## Sr2CuTaO6 (space group No. 148)
PBE0 results
calculated E_g (direct): 3.33 eV
ρ_calc: 7.08 g/cm3
E_compound − E_competing phases: 46 meV/atom

## Ir2Si3Te3 (space group No. 148)
HSE06 hybrid DFT results
calculated E_g (direct): 1.75 eV

## MgBO2F (space group Pbca)
HSE06 hybrid DFT results
calculated E_g (direct): 9.08 eV

## Ba2PdHfO6 (space group Fm-3m)
HSE06 hybrid DFT results
calculated E_g (direct): 2.90 eV

## CaNi3Se4 (space group No. 10)
r2SCAN meta-GGA results
calculated E_g (direct): 0.30 eV

## Sr2ON2 (space group I41/amd)
HSE06 hybrid DFT results
calculated E_g (direct): 1.51 eV
ρ_calc: 4.49 g/cm3
E_compound − E_competing phases: 42 meV/atom

## RuTeS (space group No. 198)
r2SCAN+rVV10 results
calculated E_g (direct): 1.08 eV

## GdCu3O3 (space group No. 52)
r2SCAN meta-GGA results
calculated E_g (direct): 1.84 eV

## ScHf3N5 (space group No. 8)
r2SCAN meta-GGA results
calculated E_g (direct): 1.46 eV

## ScMgPS (space group Pnma)
HSE06 hybrid DFT results
calculated E_g (direct): 1.36 eV

## Fe2PdS4 (space group No. 14)
r2SCAN+rVV10 results
calculated E_g (direct): 0.75 eV

## Rb3Au3Bi2 (space group No. 166)
r2SCANh results
calculated E_g (direct): 1.82 eV
calculated E_g^SOC: 1.44 eV
ρ_calc: 7.59 g/cm3
E_compound − E_competing phases: -23 meV/atom

## NH4Cu2F5·NH3 (space group Cc)
HSE06 hybrid DFT results
calculated E_g (direct): 4.45 eV

## MgInAlSiS6 (space group No. 144)
r2SCAN meta-GGA results
calculated E_g (direct): 2.97 eV

## BeAlAsTe (space group Pmn21)
HSE06 hybrid DFT results
calculated E_g (direct): 2.29 eV

## TbZrVO6 (space group No. 13), no spin
r2SCAN meta-GGA results
remark: 4f levels left out
calculated E_g (direct): 3.02 eV

## AlPO4 (aluminum phosphate) (space group No. 82)
HSE06 hybrid DFT results
calculated E_g (direct): 7.49 eV

## α-lithium aluminate (space group No. 166)
HSE06 hybrid DFT results
calculated E_g (direct): 8.53 eV

## GdCuO2 (space group R-3m)
HSE06 hybrid DFT results
calculated E_g (direct): 3.99 eV
calculated E_g^SOC: 3.85 eV

## Ba2WS5 (space group No. 12)
r2SCAN meta-GGA results
calculated E_g (direct): 0.62 eV

## BeMnF6 (space group No. 9)
r2SCAN meta-GGA results
calculated E_g (direct): 2.71 eV

## Mn2AlO2F3 (space group Cc)
r2SCAN+U results
calculated E_g (direct): 2.92 eV

## InBS3 (space group No. 14)
r2SCAN+rVV10 results
calculated E_g (direct): 1.70 eV

## Mo2SeS3 (space group P3m1)
HSE06 hybrid DFT results
calculated E_g (direct): 1.62 eV
calculated E_g^SOC: 1.15 eV
measured: Mo2SeS3 (alloy, P63/mmc): optical gap 1.79 eV (1 layer, photoluminescence)

## CuMgAlTe3 (space group No. 14)
r2SCAN+rVV10 results
calculated E_g (direct): 1.50 eV

## Y2O3 (yttrium oxide) (space group No. 62), no spin
r2SCAN+U results
calculated E_g (direct): 5.25 eV
measured: Y2O3 (Ia-3): band gap 5.6 eV (approximate)

## AsF (space group P21)
r2SCAN+rVV10 results
calculated E_g (direct): 1.87 eV

## Y4InN5 (space group No. 139)
r2SCAN meta-GGA results
calculated E_g (direct): 0.82 eV

## Cs5Li3Al6TiF30 (space group No. 8)
HSE06 hybrid DFT results
calculated E_g (direct): 3.24 eV

## MgAu2S2 (space group No. 33)
r2SCAN+rVV10 results
calculated E_g (direct): 2.06 eV

## Na3FeSc2Ir2O9 (space group No. 187)
r2SCAN meta-GGA results
calculated E_g (direct): 0.22 eV

## ZrMoO5 (space group Pnma)
r2SCAN+rVV10 results
calculated E_g (direct): 3.02 eV